First-principles data

Calculations on the copper telluride Cu₇Te₂ (space group P-3m1) (spin polarization neglected) with r2SCAN+rVV10 yield a theoretical band-gap energy of 0.0 eV.
With r2SCAN+rVV10, we obtain for InOF (space group P2₁/m) a theoretical band-gap energy of 1.9 eV.
Calculations on the zirconium cobalt germanide ZrCo₃Ge₃ (space group Cmcm) with r²SCAN yield a theoretical band-gap energy of 0.0 eV.
Calculations on the strontium zirconium niobium nitride SrZr₂NbN₅ (space group P2₁/c) with r²SCAN yield a theoretical band-gap energy of 1.0 eV.
Calculations on K₄Sr₄PtTi₃Ru₄O₂₄ (space group P-43m) with HSE yield a theoretical band-gap energy of 1.3 eV.
Calculations on Nb₄SiS₈ (space group F-43m) with HSE yield a theoretical band-gap energy of 0.0 eV.
Experimentally, TiO2 (Pbcn) has a band gap of 3.18 eV (powder, nanostructure, valence-loss EELS and UV-VIS diffuse reflectance). With HSE, we obtain for TiO2-II (space group Pbcn) a theoretical band-gap energy of 4.2 eV.
With HSE, we obtain for Ag₂Th₂N₂TeSe (space group P4mm) a theoretical band-gap energy of 1.6 eV.
Calculations on the rubidium silver molybdenum sulfide RbAgMoS₄ (space group I-4) with r2SCAN+rVV10 yield a theoretical band-gap energy of 1.5 eV.
With HSE, we obtain for the hafnium gallium antimonide Hf₄GaSb₃ (space group R3) a theoretical band-gap energy of 0.0 eV.
With r²SCAN, we obtain for CoFe₂GeTe₂ (space group R3m) a theoretical band-gap energy of 0.0 eV.
Calculations on intermetallic Cs₃RbAu₄ (space group P-3m1) with HSE yield a theoretical band-gap energy of 2.5 eV.